DFT results

## rutile hafnium(IV) oxide
GGA-PBEsol results
hole effective mass m_h* harmonically averaged over directions: 1.986 m_0

## ordered W₀.₅Mo₀.₅Se₀.₅Te₁.₅ (space group P3m1)
r²SCAN results
theoretical direct gap E_g,dir: 0.720 eV

## cubic gallium mononitride, +2.4% strain along [001], no Poisson relaxation
PET-OMAD-S (machine-learned potential) results
strain energy per atom: 5.219 meV per atom
uniaxial stress (+ tensile, − compressive): 6.094 GPa

## cubic barium zirconium oxide (space group Pm3̄m), under 3 GPa pressure
LDA results
V/N: 14.1 Å3/atom
experiment: BaZrO3 (Pm-3m) at ambient pressure: volume 14.73 Å³/atom (diffraction)

## clausthalite (lead monoselenide), (111) in-plane biaxial strain of +1%
PET-OMAD-S (machine-learned potential) results
V/N: 28.6 Å3/atom
experiment: unstrained PbSe (Fm-3m): volume 28.45 Å³/atom (120 K, diffraction)

## Sn₂MgO₅ (space group Cmcm), uniaxial strain ε = +2% along [010]
MACE-MPA-0+D3(BJ) (machine-learned potential) results
V/N: 13.3 Å3/atom

## Cu₂AsCl (space group P6̄m2)
PBE+D3(BJ) results
unit-cell parameter a: 4.078 Å
length of lattice vector c: 16.32 Å
crystal density: 5.031 g cm⁻³
⟨d_NN⟩: 2.311 Å
minimum first-shell coordination distance d_min of Cu: 2.355 Å
maximum first-shell Cu–neighbour separation r_max: 2.581 Å

## ordered NaAlSi₀.₅Sn₀.₅ (space group P4mm)
GGA-PBE results
V/N: 23.3 Å3/atom

## thallium thiogallate, two-dimensional (2D) nanosheet, biaxial in-plane strain ε = +2%
GGA-PBEsol results
⟨d_NN⟩: 2.483 Å
vertical height h between the lowest and highest atoms: 4.905 Å
minimum first-shell coordination distance d_min of S: 2.405 Å
maximum first-shell S–neighbour separation r_max: 2.561 Å

## GaAlNAs (space group Pmm2)
PET-OMat-S (machine-learned potential) results
V/N: 16.6 Å3/atom

## rutile zinc(II) fluoride
GGA-PBEsol results
elastic constant C33: 199.2 GPa
elastic constant C44: 34.63 GPa
polycrystalline Poisson's ratio ν (Hill average): 0.358
experiment: C33 192.2 GPa, C44 39.5 GPa, Poisson's ratio 0.341 (rutile, 298 K, Hill average of single-crystal constants, ultrasonic pulse)

## ordered Cd₀.₅Zn₀.₅Te (space group R3m)
GGA-PBEsol results
hole effective mass m_h* harmonically averaged over directions: 0.170 m_0

## ordered Cs₀.₅Na₀.₅PbBr₃ (space group P4/mmm)
GGA-PBE results
remark: doubtful: it includes the strain energy of another functional's geometry
E_f: -1.23 eV per atom

## alpha-CsPbI3 (space group Pm-3m), at 0.5 GPa
HSE06@PBE results
theoretical E_g: 1.63 eV

## NbPb₂LaO₆ (space group Pmm2)
GGA-PBE results
theoretical direct gap E_g,dir: 2.138 eV

## Bi₂Cu₂AgNi₃ (space group Pmm2)
LDA results
density of states within about 0.2 eV of the Fermi energy: 0.644 states/eV per atom

## fcc nickel, (111) in-plane biaxial strain of +2.4%
CHGNet 0.3.0 (machine-learned potential) results
V/N: 11.0 Å3/atom
experiment: unstrained Ni (Fm-3m): volume 10.94 Å³/atom (diffraction)

## PdPtCo₂ (space group Cmmm), uniaxial strain ε = +1% along [001]
GGA-PBE results
unit-cell parameter a: 5.363 Å
lattice constant b: 7.411 Å
length of lattice vector c: 2.707 Å
crystal density: 12.95 g cm⁻³
⟨d_NN⟩: 2.657 Å
minimum first-shell coordination distance d_min of Pt: 2.657 Å

## Sn₂Pb₂RbCsO₇ (space group P3), uniaxial strain ε = +2% along [11̄00]
GGA-PBEsol results
remark: doubtful: the cells may differ in a second way, such as a distortion that only some of them made, so their differences needn't come from the stated change
length of lattice vector c: 8.590 Å
crystal density: 5.700 g cm⁻³
⟨d_NN⟩: 2.152 Å
minimum first-shell coordination distance d_min of Sn: 1.950 Å
maximum first-shell Sn–neighbour separation r_max: 1.980 Å
average strain perpendicular to the loading direction: -1.107 %

## ordered W₀.₃₇₅Mo₀.₆₂₅ (space group Cmm2), +3.6% strain along [100], no Poisson relaxation
WC results
density of states within about 0.2 eV of the Fermi energy: 0.634 states/eV per atom

## LiMnPO4 (space group I-4), on the lattice of LiCoPO4
GGA-PBE results
magnetization M: 0.71 Bohr magnetons per atom

## Ni₃Pt₃CoMn (space group P4̄m2)
revPBE results
E_f: -0.20 eV per atom

## Fe3Co2Ni (space group Cmmm), -2% biaxial strain in the (001) plane
GGA-PBE results
density of states within about 0.2 eV of the Fermi energy: 0.915 states/eV per atom
spin polarization near E_F: -70.38 %
maximum local spin moment: 2.720 μB
strain energy per atom: 1.721 meV per atom
average in-plane normal stress (+ tensile, − compressive): -1.355 GPa

## ZnPb₃S₄ (space group R3̄m)
GGA-PBEsol results
theoretical E_g: 0.00 eV